## NbV3W2 (P3m1, trigonal)
TM results
cell volume per atom: 14.9 Å^3/atom

## SnSi2Ge3N8 (Pm, monoclinic)
r2SCAN results
cell volume per atom: 12.3 Å^3/atom

## K2MgZnF6 (Fm-3m, cubic)
r2SCAN results
cell volume per atom: 12.9 Å^3/atom

## Pt3Ag2Cu (P-3m1), -1% uniaxial strain along [11-20]
PBEsol results
cell volume per atom: 14.8 Å^3/atom

## cubic boron nitride, -1% axial strain in the [001] direction
PET-MAD-S 1.6 (machine-learned potential) results
cell volume per atom: 5.8 Å^3/atom
observed: unstrained BN (F-43m): volume = 5.91 Å³/atom (diffraction)

## Rb2Li2TeSe (Imma), +2% uniaxial strain along [001]
mBEEF results
cell volume per atom: 30.0 Å^3/atom

## GaAl3N4 (R3m), +1% biaxial strain in the (0001) plane
r2SCAN results
cell volume per atom: 10.8 Å^3/atom

## Ga2SeTeS (Cc)
r2SCAN results
cell volume per atom: 26.4 Å^3/atom

## PdIn (P63/mmc)
r2SCAN results
cell volume per atom: 20.2 Å^3/atom

## LaZn2Al2 (P4/mmm, tetragonal)
PBEsol results
cell volume per atom: 19.3 Å^3/atom
observed: LaZn2Al2 (I4/mmm): volume = 20.29 Å³/atom (diffraction)

## AgIn2AsS2 (I-4m2, tetragonal), at 4 GPa
PBEsol results
cell volume per atom: 23.9 Å^3/atom

## Ta4Cr (I4/m)
HSEsol results
cell volume per atom: 16.5 Å^3/atom

## Al6BAs7 (R3m, rhombohedral)
PBEsol results
cell volume per atom: 21.6 Å^3/atom

## hafnium(IV) sulfide (HfS2) (Pbcn, orthorhombic)
PET-OMAD-S (machine-learned potential) results
cell volume per atom: 21.3 Å^3/atom

## SnGeSSe (Cm, monoclinic)
PET-MAD-S 1.6 (machine-learned potential) results
cell volume per atom: 25.1 Å^3/atom

## Sn2SiC3 (Imm2, orthorhombic)
PBEsol results
cell volume per atom: 13.8 Å^3/atom

## CaAg3Ga2 (Cmmm, orthorhombic), under biaxial strain of -1% in the (001) plane
r2SCAN results
cell volume per atom: 19.2 Å^3/atom

## YAgOS (R-3m, rhombohedral)
MACE-MPA-0 (machine-learned potential) results
cell volume per atom: 17.8 Å^3/atom

## AgGa2AsSe2 (I-4m2)
HSE06 results
cell volume per atom: 24.4 Å^3/atom

## VW2 (C2/m, monoclinic)
r²SCAN+rVV10 results
cell volume per atom: 14.9 Å^3/atom

## PdAuO2 (R-3m, rhombohedral)
LDA results
cell volume per atom: 13.7 Å^3/atom

## Zn3IrSn8 (Pm-3m, cubic)
MACE-MPA-0 (machine-learned potential) results
cell volume per atom: 24.6 Å^3/atom

## NaBrF2 (P6_3/mmc, hexagonal), at 16 GPa
PBEsol results
cell volume per atom: 13.7 Å^3/atom

## Ba2HgAuAs2 (P-6m2)
vdW-DF-C09 results
remark: doubtful: it relaxed to a cell whose proportions differ from the given one's by over 8%
cell volume per atom: 27.8 Å^3/atom